Calculated properties

r2SCAN meta-GGA predicts that 211 MAX phase Ta$_2$AlC has a shear modulus of 129 GPa and a Young's modulus of 321 GPa. Experimentally, Ta2AlC (P63/mmc) has a shear modulus of 121 GPa (211 MAX phase) and a Young's modulus of 292 GPa (polycrystal, experiment).

r2SCAN meta-GGA predicts that Sc$_3$InS$_6$ (R3, No. 146) has a bulk modulus of 86 GPa.

r2SCAN meta-GGA gives the (103) surface of ThCr2Si2-type SrCo2Si2 (I4/mmm) (no spin) a work function of 3.49 eV.

r2SCAN meta-GGA gives V3PdCu (I4mm) an energy of formation of -0.13 eV per atom.

RPBE predicts that the (130) facet of Hf$_3$Cu$_2$Ge$_3$ (Cmcm, No. 63) (remark: on (130), next to Hf) has a barrier to splitting adsorbed N2 in RPBE of 1.06 eV.

r2SCAN meta-GGA gives the (01$\bar{1}$5) facet of HfNi$_6$Si$_4$ (R$\bar{3}$m, No. 166) a work function of 4.87 eV.

r²SCAN+rVV10 gives FeAl$_{15}$Sb$_{12}$As$_4$ (R3m, No. 160) a largest atomic moment of 3.47 μB, a magnetisation of 0.00 T and a lead of parallel spins over the best other order of -21 meV per magnetic atom.

r²SCAN+rVV10 predicts that a neutral Al vacancy defect in Al$_2$Ge$_2$O$_7$ (C2/c, No. 15) has a change of the net moment by a vacancy of 1 μB.

r²SCAN+U predicts that Ag$_2$CuCoO$_4$ (P2/m, No. 10) has a shear modulus of 50 GPa and a Young's modulus of 136 GPa.

r2SCAN meta-GGA gives Ni$_4$Si (Cmmm, No. 65) a shear modulus of 99 GPa and a Young's modulus of 260 GPa.

r2SCAN meta-GGA predicts that HfMoSi (Pnma, No. 62) has an energy of formation of -0.75 eV per atom.

r2SCAN meta-GGA gives the (105) facet of CaPtGe$_2$ (Immm, No. 71) a work function of 3.89 eV.

r2SCAN meta-GGA predicts that NdPt$_2$Zn$_9$ (I4$_1$/amd, No. 141) has a volume of 15.9 Å³ per atom.

r2SCAN meta-GGA gives the (013) facet of BaNd$_2$CoO$_5$ (Immm, No. 71) a surface energy of 0.90 J/m².

HSE06 hybrid DFT predicts that Mg$_8$AuBe$_7$Si$_{16}$P$_{32}$ (I$\bar{4}$, No. 82) has a calculated band gap of 0.42 eV.

HSE06 with spin-orbit coupling where it matters, at 300 K gives CaZr$_4$O$_9$ (C2/m, No. 12) a density-of-states mass of the electrons in HSE06 of 1.94 mₑ.

r²SCAN+rVV10 predicts that ThCl$_2$ (P6$_3$/mmc, No. 194) has a barrier to sliding of 1.37 meV/Å².

r²SCAN, against HSE06's band edges gives Sr incorporated on the Y sublattice in tetragonal YOF a defect's acceptor level, above the valence-band top of 1.39 eV, a defect's deepest level, from the nearer band edge of 1.39 eV, a peak of the defect's emission of 3.59 eV and a defect's classical barrier to capture of 1.95 eV.

the study of adsorption in HSE06+D4 (starting from r²SCAN's structures) predicts that the (10$\bar{1}$0) facet of LaNi$_3$Cu$_2$ (P6/mmm, No. 191) has an adsorption energy of O by HSE06+D4 of -2.05 eV, an adsorption energy of N by HSE06+D4 of -1.09 eV and an adsorption energy of N less that of O by HSE06+D4 of 0.96 eV.

BEEF-vdW, on RPBE's structures gives the (0001) facet of Ti$_2$Ge (P$\bar{6}$2m, No. 189) (slab: large) an adsorption energy of O by BEEF-vdW of -3.47 eV.

HSE06, as a correction to r²SCAN+rVV10 gives the (0001) facet of BiGeTe$_3$ (R$\bar{3}$, No. 148) (against: InP) an ionisation energy by HSE06 of 5.12 eV and an electron affinity by HSE06 of 4.29 eV.

r²SCAN+D4 gives GeAs$_2$Te$_4$ (R$\bar{3}$m, No. 166) (treated as non-magnetic) a density of 6.19 g/cm³. As measured, GeAs2Te4 (trigonal, R-3m) has a density of 6.26 g/cm³ (X-ray density).

r²SCAN+rVV10 predicts that Na$_2$ZnSiO$_4$ (Pc, No. 7) has a shear modulus of 33 GPa and a Young's modulus of 89 GPa.

r²SCAN+rVV10 predicts that BaRh$_2$Bi$_2$ (P2$_1$/m, No. 11) has a bulk modulus of 86 GPa.

r2SCAN meta-GGA predicts that NiGeSi (F$\bar{4}$3m, No. 216) has an energy of formation of -0.19 eV per atom.

r2SCAN meta-GGA gives the (10$\bar{1}$4) facet of Nb$_3$O (R$\bar{3}$c, No. 167) a surface energy of 2.09 J/m².

r2SCAN meta-GGA gives CuPt5S8 (F-43m) a net moment of 0.00 μB per atom.

r2SCAN meta-GGA predicts that Ca$_3$H$_5$Cl (Cmcm, No. 63) has a volume of 13.7 Å³ per atom.

r2SCAN meta-GGA predicts that Gd2NiRu3 (R-3m) has a bulk modulus of 158 GPa.

r²SCAN+rVV10 predicts that ZrBr2Cl2 (P2/c) has a density of 3.54 g/cm³, an energy above competing phases of -2 meV/atom and a cohesive energy of 4.16 eV/atom.

r2SCAN meta-GGA predicts that ScWB3 (Cmcm) has a net moment of 0.00 μB per atom.

r2SCAN meta-GGA gives GdHg2Sn (P4/mmm) a shear modulus of 29 GPa and a Young's modulus of 75 GPa.